Simulation summary

## MgSiAs2 (P3m1), (11-20) surface, 6.0 Å film
DFT-PBEsol results
vacuum work function: 5.1 eV

## Nb6AsP5 (C2), neutral As antisite on the P site (As_P) (site 2 of 3), supercell size: 36 atoms
DFT-PBE results
calculated energy gap between occupied and unoccupied states: 0.000 eV

## CuAg (P4/nmm)
DFT-PBEsol results
volume per atom: 14 Å³ per atom

## Ni3Pt2 (C2/m)
DFT (LDA) results
volume per atom: 12 Å³ per atom

## TiTaSi4 (F222), (110) surface, 6.3 Å film
DFT-PBE results
calculated energy band gap: 0.0 eV

## PtRu3 (Imm2), (100) facet, 8.1 Å thick
DFT-PBEsol results
surface formation energy: 3.3 J/m2

## Rh3Te2 (Cmcm), (100) surface, 7.4 Å film
DFT-PBEsol results
mean density of states in a window of roughly ±0.2 eV centred on E_F: 0.531 states/eV per atom

## lonsdaleite (carbon) (P63/mmc)
revPBE results
calculated minimum direct band gap: 4.969 eV
experimental value: C (diamond): smallest direct gap = 7.3 eV (E0' transition)

## GaYO3 (R3c)
DFT-r2SCAN results
reciprocal of the direction-averaged inverse hole effective mass: 2.721 m₀

## hexagonal diamond elemental silicon, (10-10) facet, 10.0 Å layer with hydrogen surface passivation
DFT-PBEsol results
EA: 3.8 eV

## Zr3CN2 (P-3m1)
RPBE results
mean density of states in a window of roughly ±0.2 eV centred on E_F: 0.298 states/eV per atom

## MoZrTe4 (P21/m)
DFT-r2SCAN results
calculated energy band gap: 0.0 eV

## ZnCdGeO4 (Pmc21)
MACE-MPA-0 (machine-learned potential) results
heat of formation: -1.5 eV per atom

## Bi3Sb3Se4Te5, neutral Se-on-Te antisite (site 5 of 5) in a sheet, 30-atom cell, from the pure elements
DFT (LDA) results
formation energy: -0.2 eV

## ordered HgS0.8Se0.2 (I-4m2), (100) facet, 8.4 Å thick
DFT-PBEsol results
EA: 4.8 eV

## RbKNiF6 (F-43m)
rSCAN results
electron effective mass m*: 3.10 m₀

## CoIrGeSi (P21), (001) facet, 9.5 Å thick
MACE-MPA-0 (machine-learned potential) results
surface formation energy: 1.8 J/m2

## AlSc3YN5 (Cm), Si incorporated on the N sublattice (Si_N) (next to 4 Sc and 2 Y), 1 out of 15
mBJ results
calculated maximum bandgap in the neighbourhood of the Fermi energy: 0.684 eV
calculated energy gap between occupied and unoccupied states: 0.000 eV

## zinc-blende magnesium selenide, (110) facet, 6.3 Å thick
DFT-PBE results
valence band maximum below the vacuum level: 5.9 eV

## BN (P-6m2), sheet, 4 layers
DFT (LDA) results
reciprocal of the direction-averaged inverse hole effective mass: 0.908 m₀

## Bi4Sb2Te9 (Cm)
PET-MAD-S 1.6+D3(BJ) (machine-learned potential) results
incompressibility: 28 GPa

## Bi2SbAs3Se2Te7, ultrathin sheet
DFT-PBE results
mean NN distance: 2.864 angstrom
vertical distance between the top and bottom atoms: 7.318 angstrom
length of lattice vector a: 4.171 angstrom
unit-cell parameter b: 21.93 angstrom
average distance from Sb to its 6 nearest neighbors: 3.032 angstrom
average distance from As to its 6 nearest neighbors: 2.932 angstrom

## Li2N2S3O3 (C2)
DFT (LDA) results
volume per atom: 13 Å³ per atom

## SbAsO5 (C2/c)
DFT-PBE results
volume per atom: 14 Å³ per atom
experimental value: SbAsO5 (P212121): volume = 14.04 Å³/atom (diffraction)

## Mo2S2SeTe (Cm), sheet, 2 layers
HSE06@PBE results
calculated minimum direct band gap: 1.153 eV

## RhCo (P4/mmm)
DFT-PBE results
mean density of states in a window of roughly ±0.2 eV centred on E_F: 1.269 states/eV per atom
spin polarization around the Fermi energy: -29.25 %
largest single-site spin moment (m_max): 1.740 μ_B

## α-tungsten silicide, neutral Si antisite on the W site (Si_W), Si-rich case, periodic cell with 27 atoms
revPBE results
remark: doubtful: it includes the strain energy of another functional's geometry
formation energy: 3.8 eV

## anatase titania (I41/amd)
DFT-HSE06 results
calculated minimum direct band gap: 3.919 eV
experimental value: smallest direct gap = 3.5 eV (anatase)

## Ga2Al3P3As2 (Imm2)
DFT-PBE results
remark: without LO-TO splitting
ω_max(Γ): 416 cm⁻¹

## ordered Sn0.5Ge0.25Si0.25 (R3m), (11-20) facet, 6.3 Å layer with hydrogen surface passivation
PET-OMat-S (machine-learned potential) results
surface energy γ relative to the bulk crystal and gas-phase H2: 0.104 J/m2

## ordered CdS0.8Se0.2 (R3m), (11-20) facet, 8.5 Å thick
DFT-PBE results
EA: 4.4 eV

## cubic barium tin oxide, Sr incorporated on the Ba sublattice (Sr_Ba), 1 out of 7
HSE06@PBE results
calculated maximum bandgap in the neighbourhood of the Fermi energy: 2.687 eV
calculated energy gap between occupied and unoccupied states: 2.687 eV
experimental value: undoped BaSnO3 (cubic perovskite, Pm-3m): band gap = 2.99 eV (single crystal, 300 K, optical absorption)